DFT results

HfGeO<sub>4</sub> [P-4m2] (with the lattice vectors of HfTiO<sub>4</sub>) was studied in SevenNet-l3i5 (machine-learned potential) (remark: without LO-TO splitting), where its highest optical phonon frequency at Γ equals 711 cm⁻¹.
Experiment gives SiO2 (phase not stated) a band gap of 9.0 eV (300 K). Within GGA-PBE, SiO<sub>2</sub> [I4<sub>1</sub>/amd] is found to have a theoretical bandgap of 6.15 eV.
As measured, unstrained LaSb (Fm-3m) has a volume of 34.35 Å³/atom (diffraction). rock-salt LaSb ((001) biaxial strain, ε = +2%) was studied in GGA-PBE, where its volume equals 36.3 Å³/atom.
MnCoAsBr [P3m1] (at 4 GPa) was studied in GGA-PBEsol, where its volume equals 15.3 Å³/atom.
TaHfC<sub>2</sub> [P4/mmm] (P = 15 GPa) was studied in PET-OMAD-S (machine-learned potential), where its frequency of the lowest Γ-point optical mode (negative values denote imaginary frequencies) equals 162.1 cm⁻¹.
Within PET-MAD-S 1.6 (machine-learned potential), ordered In<sub>0.5</sub>Ga<sub>0.25</sub>Al<sub>0.25</sub>N [Pmm2] is found to have an E<sub>form</sub> of -0.42 eV atom⁻¹.
ordered Ga<sub>0.5</sub>In<sub>0.5</sub>As<sub>0.5</sub>Sb<sub>0.5</sub> [Pmm2] was studied in GGA-PBE, where its a-axis lattice constant equals 4.361 Å, its lattice parameter b equals 4.399 Å, its unit-cell edge length c equals 6.227 Å, its mass density equals 5.300 g/cc, its mean nearest-neighbour distance equals 2.627 Å and its minimum first-shell distance around Ga equals 2.569 Å.
WTaCSi [C2/m] (+2.4% biaxial (001) strain at constant perpendicular cell length) was studied in GGA-PBE, where its DOS near E<sub>F</sub> (about ±0.2 eV) equals 0.418 states/eV per atom.
Within RPBE, AlNbTiC [P-6m2] (uniaxial strain ∥ [0001]: +2%) is found to have a DOS near E<sub>F</sub> (about ±0.2 eV) of 0.344 states/eV per atom.
Measurements on BaSi2 (orthorhombic, Pnma) find a highest zone-centre phonon of 486 cm⁻¹ (film, Raman microscopy). Within GGA-PBE, BaSi<sub>2</sub> [P-3m1] (with the lattice vectors of CaSi<sub>2</sub>) (remark: without LO-TO splitting) is found to have a highest optical phonon frequency at Γ of 507 cm⁻¹.
V<sub>2</sub>Nb<sub>4</sub>C<sub>3</sub> [C2/m] was studied in GGA-PBE, where its volume equals 13.2 Å³/atom.
When Pt2Si (I4/mmm) at ambient pressure is measured, the volume is 15.49 Å³/atom (diffraction). Within rev-vdW-DF2, Pt<sub>2</sub>Si [P6<sub>3</sub>/mmc] (P = 16 GPa) is found to have a volume of 14.0 Å³/atom.